orthorhombic barium disulfide (BaS2) (Cmmm), (1 0 0) surface plane, 4.3 Å slab / PBEsol+D3 / IP 3.99 eV
(0 0 1)-oriented B1 silver chloride surface, 10.9 Å slab / HSE03 / IP 6.25 eV [measured: AgCl (Fm-3m): ionisation energy 7.55 eV (UPS)]
rock-salt NaCl (Fm-3m), (001) surface, 5.6 Å film / PBE0@PBE / IP 8.27 eV [measured: NaCl (Fm-3m): ionisation energy 9 eV]
3R-tungsten disulfide (R3m), free-standing 2D crystal, layer count 2 / r2SCAN (remark: doubtful) / IP 5.38 eV [measured: WS2 (R3m): ionisation energy 5.74 eV (film, 1 layer)]
InGaZnO4 (R3m), (11-20) surface, 8.3 Å film / PBE / IP 6.04 eV
(0 0 1)-oriented monoclinic ordered Ge0.5Si0.5O2 surface (P2_1/c), 9.4 Å slab / r2SCAN / IP 7.52 eV
Bi2Te3, sheet / PBEsol+D3(BJ) / IP 5.29 eV
(11-20)-oriented CuPt-ordered Ga0.5Al0.5As surface, 6.1 Å slab / r2SCAN / IP 5.46 eV
(0 1 0)-oriented monoclinic BeZnSTe surface (Cm), 9.7 Å slab / LDA / IP 5.83 eV
(0 1 0)-oriented α-vanadium(V) oxide surface (Pmmn), 11.5 Å slab / PBEsol / IP 6.59 eV
monoclinic SnPtS2Se2 (Pm), free-standing 2D crystal, layer count 3 / HSE06 (remark: doubtful) / IP 6.55 eV
(1 0 0)-oriented orthorhombic ordered Hf0.5Zr0.5O2 surface (Pmmn), 7.2 Å slab / PBEsol / IP 5.88 eV
(1 1 1)-oriented cubic Ca2OsH6 surface (Fm-3m), 16.5 Å slab / PBEsol / IP 3.90 eV
orthorhombic germanium selenide, free-standing 2D crystal, layer count 3 / LDA / IP 4.45 eV [measured: GeSe (orthorhombic (GeS-type, Pnma)): ionisation energy 5.47 eV (photoemission)]
orthorhombic ordered GeTe0.5Se0.5 (Pmc2_1), free-standing 2D crystal, layer count 2 / vdW-DF-cx (remark: doubtful: the cells may differ in a second way, such as a distortion that only some of them made, so their differences needn't come from the stated change) / IP 4.27 eV
(0 1 0)-oriented monoclinic ScAl5N6 surface (C2/m), 8.8 Å slab / rev-vdW-DF2 / IP 4.83 eV